First-principles data

Ga2PSb [P-4m2], +1% biaxial strain in the (001) plane by PBE+D3(BJ) -> softest optical mode frequency at q = 0 (negative if unstable) 66.68 cm⁻¹
Sn$_{2}$Ge$_{5}$Si [P3m1, No. 156], biaxially strained by -0.8% in the (0001) plane by DFT (PBEsol) -> calculated energy band gap 0.00 eV
InTe, two-dimensional (2D) nanosheet, strained +0.5% along both in-plane axes by DFT (PBEsol) -> hole effective mass (harmonic mean over directions) 3.765 m0, total energy per atom referenced to zero strain 0.114 meV/atom, average in-plane stress σ$_{2D}$ (+ tensile, − compressive) 0.288 N/m
Cu$_{2}$AgSb [R$\bar{3}$m, No. 166], pressurized to 4.5 GPa by DFT (PBEsol) -> mean atomic volume 15.5 Å³ per atom
CuNi$_{2}$Co$_{2}$ [R3m, No. 160], biaxially strained by +0.75% in the (0001) plane by DFT (PBE) -> calculated energy band gap 0.00 eV
L12 Cu$_{3}$Pd [Pm$\bar{3}$m, No. 221] by DFT (PBEsol) -> mean atomic volume 12.2 Å³ per atom [measured: volume = 12.56 Å³/atom (diffraction)]
MnO2 [P42nm], +3% biaxial strain in the (001) plane by DFT (r2SCAN) -> lattice constant a 4.523 angstrom, c 2.807 angstrom, density 5.027 g/cm^3, mean nearest-neighbour (NN) spacing 1.871 angstrom, shortest center-to-vertex distance in the O coordination polyhedron 1.871 angstrom, maximum first-shell bond length around oxygen 1.949 angstrom [measured: unstrained MnO2 (rutile, P42/mnm): density = 5.026 g/cm³]
InS, two-dimensional (2D) nanosheet by DFT (PBEsol) -> calculated minimum vertical band gap 2.035 eV
CaSrTi2O6 [Amm2] by DFT (PBE) -> ΔE$_{f}$ -3.15 eV per atom
AlZnFeCr [P4mm, No. 99] by DFT (PBEsol) -> net magnetic moment μ 1.23 μ_B/atom
Ti6BSi2 [P-62m] by DFT (PBE) -> lattice constant a 6.788 angstrom, c 3.315 angstrom, density 4.446 g/cm^3, mean nearest-neighbour (NN) spacing 2.503 angstrom, shortest center-to-vertex distance in the B coordination polyhedron 2.317 angstrom, maximum first-shell bond length around boron 2.317 angstrom [measured: a = 6.803, c = 3.337 Å (polycrystal, 295 K, X-ray diffraction)]
GaScYN$_{3}$ [P3m1, No. 156] by SevenNet-l3i5 (machine-learned potential) -> Hill shear modulus 74.60 GPa, Hill-averaged Young's modulus 197.5 GPa, C$_{11}$ 305.5 GPa, C$_{12}$ 145.4 GPa, C$_{13}$ 108.9 GPa, C$_{33}$ 342.1 GPa
FeMn$_{3}$Ge$_{4}$ [R3, No. 146], pressurized to 4 GPa by DFT (r2SCAN) -> DOS near E$_{F}$ (about ±0.2 eV) 0.432 states/eV per atom, DOS spin polarization near E$_{F}$ -12.18 %, highest spin magnetic moment among all atomic sites 2.672 μ_B
VNaSe$_{2}$ [R$\bar{3}$m, No. 166] by DFT (PBE) -> DOS near E$_{F}$ (about ±0.2 eV) 1.119 states/eV per atom, mean Fermi velocity ⟨v$_{F}$⟩ 0.866 10⁵ m/s, DOS spin polarization near E$_{F}$ 100 %, highest spin magnetic moment among all atomic sites 1.963 μ_B
hcp Ru, biaxially strained by -1% in the (0001) plane by DFT (PBEsol) -> lattice constant a 2.661 angstrom, c 4.272 angstrom, density 12.81 g/cm^3, mean nearest-neighbour (NN) spacing 2.631 angstrom, shortest center-to-vertex distance in the Ru coordination polyhedron 2.631 angstrom, maximum first-shell bond length around ruthenium 2.661 angstrom [measured: unstrained Ru (P63/mmc): a = 2.704, c = 4.279 Å (293 K, graphical extrapolation from 303 K, X-ray diffraction), density = 12.2 g/cm³ (at STP)]
Ca$_{6}$As$_{2}$Cl$_{3}$Br$_{3}$ [Pmmm, No. 47] by PBE0 (remark: doubtful: it includes the strain energy of another functional's geometry) -> energy relative to the ordered P$\bar{4}$m2 structure 2.628 meV/atom